Simulation summary

formula  symmetry  case  theory  result  experiment
orthorhombic Mg2HgSSe2  Cmc21  -  DFT-PBEsol  directional harmonic mean hole mass ⟨1/mh*⟩⁻¹ 0.417 m0  -
triclinic CrPt4  P-1  -  DFT-PBEsol  density of electronic states g(E) within roughly 0.4 eV on either side of the Fermi level 1.208 states/eV per atom; largest atomic spin magnetic moment 2.223 Bohr magnetons  -
Ca3MgMo4O16  C2  -  HSE06+BSE  binding energy of the lowest zero-momentum exciton 1.338 eV; photon energy of the first optically allowed exciton resonance 3.329 eV; n(589 nm) with excitonic effects 2.251  -
hexagonal V2Fe3Co  P63/mmc  -  DFT-PBEsol  density of electronic states g(E) within roughly 0.4 eV on either side of the Fermi level 1.392 states/eV per atom; spin polarization near the Fermi level 9.39 %; largest atomic spin magnetic moment 0.862 Bohr magnetons  -
FeAu5Ag2  I4/mmm  -  r2SCAN+rVV10  lowest Γ-point phonon frequency excluding acoustic modes (imaginary reported as negative) 54.29 cm^-1  -
rhombohedral Ca3Ni8In  R3m  at 10 GPa  PET-OMat-S (machine-learned potential)  V/N 13.8 A^3/atom  -
ZrFe2Sn  Fm-3m  -  WC  V/N 14.6 A^3/atom  -
Y4Ni3Pt  P4/mmm  -  MACE-MPA-0 (machine-learned potential)  V/N 20.1 A^3/atom  -
chalcopyrite AgAlSe2  I-42d  -0.8% [110] uniaxial strain  WC  V/N 24.1 A^3/atom  unstrained AgAlSe2 (I-42d): volume = 23.83 Å³/atom (diffraction)
Sn4Hg2S3Te3  Pm  at 4 GPa  r2SCAN+rVV10  electron band mass 0.17 m0  -
triclinic C30H16N9  P-1  -  rVV10  largest atomic spin magnetic moment 0.055 Bohr magnetons  -
gamma-InSe  R3m  +2% uniaxial strain along [1-100], other dimensions held  HSE06+D3  calculated lowest direct bandgap 1.051 eV; strain energy 2.446 meV per atom; uniaxial tensile stress (negative in compression) 1.319 GPa  unstrained InSe (rhombohedral, R3m): smallest direct gap = 1.35 eV
Sn5Si3Ge2  Cm  -  r2SCAN+rVV10  V/N 27.3 A^3/atom  -
orthorhombic Zr2NbMoS8  Imm2  -  optPBE-vdW  density of electronic states g(E) within roughly 0.4 eV on either side of the Fermi level 0.344 states/eV per atom  -
monoclinic RuGaO4  P21/c  -  MACE-MPA-0 (machine-learned potential)  V/N 10.7 A^3/atom  -
LuTaO4  Cmc21  -  LAK  electron band mass 1.68 m0  -